DFT results

NiPdO4 (space group P2/c) was studied in HSE06, where its calculated electronic band gap equals 0.99 eV.
Within r2SCAN+rVV10, Zn3S2F2 (space group C2/c) is found to have a net spin moment of 0.00 Bohr magnetons per atom.
Within r2SCAN, SnS:Na (N_Na = 10^18.6 cm⁻³, T_growth = 400 °C, anion share = 1) (remark: an upper limit) is found to have a base-10 logarithm of the compensating charge per cubic centimeter of 12.
Within PET-MAD, by classical dynamics, BaZrF6 (space group R-3) (element: F, temperature: 800, vacancies: 0) (remark: an upper limit) is found to have a log10 of the F tracer diffusivity (or its upper bound) at 800 K in the defect-free crystal from universal MLIP molecular dynamics of -8.23 cm²/s and a log ionic conductivity log₁₀ σ_F at 800 K, or its upper bound, from universal-potential MD simulations of the ideal crystal of -3.31 S/cm.
Within r2SCAN, KPdPb(101) (space group Pnma) is found to have a surface energy σ of 0.26 J/m^2.
Within r2SCAN, NbCo2B (space group Cmcm) is found to have a maximum local magnetic moment of 1.32 μB, a spontaneous magnetization of 0.00 T, an abs((N_↑ − N_↓)/(N_↑ + N_↓)) at EF of 0.0 % and an E(lowest non-FM order) − E(FM) of -56 meV per magnetic atom.
rocksalt LuSe was studied in PBE, where its volumetric mass density equals 9.41 g/cm3, its ΔE vs. competing phases equals -14 meV/atom, its cohesive energy Ec equals 4.92 eV/atom and its total density of states (TDOS) at EF equals 0.50 per eV per atom.
Within r2SCAN+rVV10, LiSnBr3 (space group R3c) is found to have a net spin moment of 0.00 Bohr magnetons per atom.
Re47Sb (space group P-62m) (spin-restricted) was studied in r2SCAN, where its calculated electronic band gap equals 0.00 eV.
Within r2SCAN, Zr11Ni8 (space group Immm) is found to have a ΔEf of -0.35 eV/atom.
The (110) surface of ZrAu2Hg (space group Fm-3m) was studied in r2SCAN, where its vacuum work function equals 4.47 eV.
Within r2SCAN, CaNbN2 (space group R-3m) is found to have a volumetric mass density of 5.53 g/cm3, a cohesive energy Ec of 5.90 eV/atom and a total density of states (TDOS) at EF of 0.41 per eV per atom.
HgSO4 (space group Cmcm) was studied in r2SCAN+rVV10, where its V/N equals 13.3 Å^3/atom. Experimentally, HgSO4 (Pmn21) has a volume of 12.59 Å³/atom (diffraction).
Within r2SCAN+rVV10, CaZnN (space group P4/nmm) is found to have a net spin moment of 0.00 Bohr magnetons per atom.
Within PBEsol, SiO2: α-quartz with 1 F, 2 Ge and 2 O added, and 2 Si removed, in charge state −1, structure 7e777a is found to have an energy relative to the starting structure of -0.80 eV.
Within r2SCAN, SmNiBi2 (space group P21/m) is found to have a ΔEf of -0.56 eV/atom.
Sr2Al2O5 (space group Ima2) was studied in r2SCAN, where its volumetric mass density equals 4.59 g/cm3, its ΔE vs. competing phases equals 51 meV/atom and its cohesive energy Ec equals 5.99 eV/atom.
Within DD-RSH-CAM, CdCl2-type MgCl2 is found to have a calculated electronic band gap of 9.41 eV. As measured, MgCl2 (R-3m) has a band gap of 9.2 eV.
Within r2SCAN, YTaON2 (space group Cmcm) is found to have a ΔEf of -2.17 eV/atom.
Mg2Ni2Si (space group Immm) was studied in r2SCAN, where its ΔE vs. competing phases equals 52 meV/atom and its total density of states (TDOS) at EF equals 0.37 per eV per atom.
Within learned potential, on a structure that it relaxed and DFT didn't, RhPtGe2(101) (space group Pmn21) is found to have an E_ads(H) from an ML potential on its own relaxed geometry without DFT relaxation of -0.26 eV, a CH3 adsorption energy E_ads by machine-learned force field (MLFF-optimised geometry, not re-optimised with DFT) of -0.03 eV and a H adsorption energy minus CH3 adsorption energy from a machine-learned potential (geometry optimised with that potential, not DFT) of -0.24 eV.
Within r2SCAN+U, CeAc2O4S (space group R-3m) is found to have a ΔEf of -3.52 eV/atom.
Within r2SCAN+rVV10, Na4MgHgF8 (space group P2/m) is found to have a ΔEf of -2.87 eV/atom.
Within r2SCAN, PrPaO4 (space group P4/mmm) is found to have a V/N of 13.8 Å^3/atom.
Within r2SCAN-D4, [Ni(pz)2(NbOF5)] (pz = pyrazine) with an applied strain of +0.5% is found to have a host–guest binding energy for CO2 of 59.4 kJ mol⁻¹, a host–guest binding energy for C2H2 of 55.4 kJ mol⁻¹ and a binding energy of xenon of 28.4 kJ mol⁻¹.
CsKMg2F6 (space group P-6m2) was studied in r2SCAN, where its net spin moment equals 0.00 Bohr magnetons per atom.
Within r2SCAN, IrGa3 (space group Cmcm) is found to have a volumetric mass density of 10.38 g/cm3, a ΔE vs. competing phases of 21 meV/atom, a cohesive energy Ec of 4.30 eV/atom and a total density of states (TDOS) at EF of 0.30 per eV per atom.
Mg2GaB3 (space group P-3m1) was studied in r2SCAN, where its calculated electronic band gap equals 0.00 eV.
AlMoReO8 (space group P21/m) was studied in r2SCAN, where its ΔEf equals -2.21 eV/atom.
half-Heusler MnPtSb was studied in r2SCAN, where its ΔEf equals -0.61 eV/atom.
Li3Mg2Ga3O8 (space group R-3m) was studied in HSE06, where its calculated smallest direct band-gap energy Eg,dir equals 6.01 eV.
RbGaTe2 (space group I4/mcm) was studied in r2SCAN, where its net spin moment equals 0.00 Bohr magnetons per atom.